formula, symmetry, functional, average volume per atom [Å³/atom], measured
Sc2C, P-3m1, r²SCAN, 18.1, -
SrHf2TaN5, Cm, PBEsol, 13.5, -
M-type lutetium tantalate, -, HSE06, 11.9, LuTaO4 (P2/c): volume = 11.92 Å³/atom (diffraction)
HfNCl, R-3m, r2SCAN+rVV10, 16.9, -
CoMn2F6, P21/c, r2SCAN+U, 12.5, -
KN3, Pnnm, PBE0, 20.2, KN3 (I4/mcm): volume = 16.62 Å³/atom (diffraction)
Cr2ORbSe2, P4/mmm, r2SCAN+rVV10, 19.9, -
Ba2CoFe2O7, P-421m, r2SCAN+U, 16.3, -